{"compound": "AgAl7", "space_group": "#10", "method": "SCAN", "average DOS within approximately ±0.2 eV of the Fermi level [states/eV per atom]": 0.362}
{"compound": "GaInNa2Se4", "space_group": "#121", "method": "HSE06 hybrid DFT", "minimum optical phonon frequency ω_min at the Γ point (imaginary modes negative) [cm-1]": 55.77}
{"compound": "AsBiK2Na4", "space_group": "#25", "method": "HSE06 hybrid DFT", "remark": "without LO-TO splitting", "ω_max(Γ) [cm-1]": 205}
{"compound": "Po2Rb3TaTe2", "space_group": "#42", "method": "r2SCAN meta-GGA", "mean atomic volume [Å^3/atom]": 45.3}
{"compound": "beta-MoSi2", "space_group": "P6222", "system": "+5.4% shear strain between [1-100] and [0001]", "method": "DFT-LDA", "remark": "without LO-TO splitting", "ω_max(Γ) [cm-1]": 426, "experimental value": "unstrained MoSi2 (I4/mmm): highest zone-centre phonon 440 cm⁻¹ (Raman scattering)"}
{"compound": "GeLa2Rh3", "space_group": "#166", "system": "keeping the Y2Rh3Ge lattice", "method": "r2SCAN meta-GGA", "average DOS within approximately ±0.2 eV of the Fermi level [states/eV per atom]": 0.451, "free-carrier plasma energy averaged over all directions [eV]": 4.573, "basal-plane Drude plasma energy ħω_p [eV]": 4.049, "bare c-axis plasma frequency ωp,c [eV]": 5.472, "mean ρ0 × λ over crystal directions [10⁻¹⁶ Ω m²]": 13.54, "resistivity–mean free path product in the basal plane [10⁻¹⁶ Ω m²]": 16.25}
{"compound": "K3Na4RbS4", "space_group": "#107", "system": "shear strain of +3.6% between the [100] and [001] directions", "method": "PET-OMat-S (machine-learned potential)", "strain energy [meV per atom]": 1.311, "τ_shear [GPa]": 0.424}
{"compound": "3R-S2Ta", "space_group": "#160", "system": "under biaxial strain of +1% in the (0001) plane", "method": "rVV10", "minimum optical phonon frequency ω_min at the Γ point (imaginary modes negative) [cm-1]": 210.2}
{"compound": "Ba3Ca4O7", "space_group": "#71", "method": "HSE06 hybrid DFT", "calculated minimum vertical band gap [eV]": 3.776, "harmonic mean of the directional hole effective masses [mₑ]": 0.861}
{"compound": "cubic perovskite CaFeO3", "space_group": "#221", "method": "r2SCAN meta-GGA", "remark": "without LO-TO splitting", "ω_max(Γ) [cm-1]": 626}
{"compound": "Mo5Nb2Ta", "space_group": "#139", "method": "LDA+SOC", "average DOS within approximately ±0.2 eV of the Fermi level [states/eV per atom]": 0.518}
{"compound": "AlB2-type ZrB2", "space_group": "P6/mmm", "system": "+4.5% shear strain between [11-20] and [1-100]", "method": "HSE12+SOC", "average DOS within approximately ±0.2 eV of the Fermi level [states/eV per atom]": 0.077, "strain energy [meV per atom]": 18.42, "τ_shear [GPa]": 12.95}
{"compound": "GeTeTi", "space_group": "#129", "method": "MACE-MPA-0 (machine-learned potential)", "G_VRH [GPa]": 71.69, "Young's modulus (Voigt–Reuss–Hill average) [GPa]": 167.6, "elastic stiffness c11 [GPa]": 192.0, "elastic stiffness c12 [GPa]": 62.88, "elastic stiffness c13 [GPa]": 40.46, "elastic stiffness c33 [GPa]": 116.4}
{"compound": "SrMn2Bi2", "space_group": "I4/mmm", "system": "at 0.5 GPa", "method": "HSE06 hybrid DFT", "calculated minimum vertical band gap [eV]": 1.132, "max. atomic spin moment ms [μ_B]": 4.360}
{"compound": "Ag4Br5Na", "space_group": "#139", "method": "DFT (PBEsol)", "harmonic mean of the directional hole effective masses [mₑ]": 0.642, "G_VRH [GPa]": 11.14, "Young's modulus (Voigt–Reuss–Hill average) [GPa]": 30.83, "elastic stiffness c11 [GPa]": 57.16, "elastic stiffness c12 [GPa]": 41.69}
{"compound": "rhombohedral AlLaO3", "system": "shear strain of +0.75% between the [1-100] and [11-20] directions", "method": "r2SCAN meta-GGA", "ε∞ (isotropic average)": 4.397, "isotropically averaged refractive index n(λ → ∞)": 2.097, "experimental value": "unstrained AlLaO3 (R-3c): refractive index 2 (at 1240 nm, spectroscopic ellipsometry); unstrained AlLaO3 (perovskite, R-3c): electronic permittivity 4.51 (single crystal, FTIR reflectivity with factorized TO-LO fit)"}
{"compound": "CdInPS", "space_group": "#160", "method": "GW (G0W0@r²SCAN)", "calculated minimum vertical band gap [eV]": 1.589}
{"compound": "Ag2SeTe2", "space_group": "#12", "system": "shear strain of +2.4% between the [100] and [010] directions", "method": "DFT (PBEsol)", "average DOS within approximately ±0.2 eV of the Fermi level [states/eV per atom]": 0.546, "strain energy [meV per atom]": 0.042, "τ_shear [GPa]": 0.034}
{"compound": "GeS2", "space_group": "#72", "method": "r²SCAN+D3(BJ)", "mean atomic volume [Å^3/atom]": 25.8, "experimental value": "GeS2 (I-42d): volume 22.88 Å³/atom (diffraction)"}
{"compound": "MgS2Se2Zn3", "space_group": "#160", "method": "r2SCAN meta-GGA", "mean atomic volume [Å^3/atom]": 21.9}
{"compound": "C5Si3TiW", "space_group": "#156", "system": "uniaxial strain ε = -1.6% along [11-20]", "method": "r²SCAN+D3(BJ)-ATM+SOC", "remark": "doubtful: the cells may differ in a second way, such as a distortion that only some of them made, so their differences needn't come from the stated change", "average DOS within approximately ±0.2 eV of the Fermi level [states/eV per atom]": 0.235, "strain energy [meV per atom]": 1.417, "uniaxial stress σ (positive in tension) [GPa]": -4.641}
{"compound": "AuCaCuGe2", "space_group": "#119", "method": "HSE06 hybrid DFT", "calculated energy gap [eV]": 0.00}
{"compound": "Ba2S2Se2V", "space_group": "#139", "method": "PBEsol+SOC", "average DOS within approximately ±0.2 eV of the Fermi level [states/eV per atom]": 0.458, "max. atomic spin moment ms [μ_B]": 0.980, "maximum magnitude of the site-projected orbital moment [μ_B]": 0.032}
{"compound": "BCu4Mg2Sc2", "space_group": "#139", "method": "PET-OMat-S (machine-learned potential)", "minimum optical phonon frequency ω_min at the Γ point (imaginary modes negative) [cm-1]": -30.66}
{"compound": "CoAl", "space_group": "P6/mmm", "method": "HSE06 hybrid DFT", "minimum optical phonon frequency ω_min at the Γ point (imaginary modes negative) [cm-1]": 93.16}
{"compound": "Ag2MgSe4Sn", "space_group": "#121", "method": "SevenNet-l3i5+D3(BJ) (machine-learned potential)", "G_VRH [GPa]": 10.25, "Young's modulus (Voigt–Reuss–Hill average) [GPa]": 28.78, "elastic stiffness c11 [GPa]": 55.51, "elastic stiffness c12 [GPa]": 46.94, "elastic stiffness c13 [GPa]": 45.44, "elastic stiffness c33 [GPa]": 63.00}
{"compound": "F2Sr2Te2Zn", "space_group": "#115", "system": "under biaxial strain of +2.4% in the (100) plane", "method": "DFT (PBEsol)", "minimum optical phonon frequency ω_min at the Γ point (imaginary modes negative) [cm-1]": 58.68, "ε∞ (isotropic average)": 5.796, "isotropically averaged refractive index n(λ → ∞)": 2.408}
{"compound": "O8Pb2SiSn", "space_group": "#65", "method": "evGW@r²SCAN", "calculated energy gap [eV]": 0.73}
{"compound": "Cd3S3TeZn", "space_group": "#6", "system": "under biaxial strain of +1% in the (010) plane", "method": "DFT-LDA", "strain energy [meV per atom]": 1.480, "avg. in-plane stress (+ = tension) [GPa]": 0.943}
{"compound": "Al4GaN2P3", "space_group": "#119", "method": "HSE06 hybrid DFT", "calculated energy gap [eV]": 0.63}
{"compound": "TiVP", "space_group": "Pmmn", "method": "HSE06 hybrid DFT", "calculated energy gap [eV]": 0.00}
{"compound": "Fe2GeSiY", "space_group": "#107", "method": "DFT-LDA", "magnetization M [Bohr magnetons per atom]": 0.00}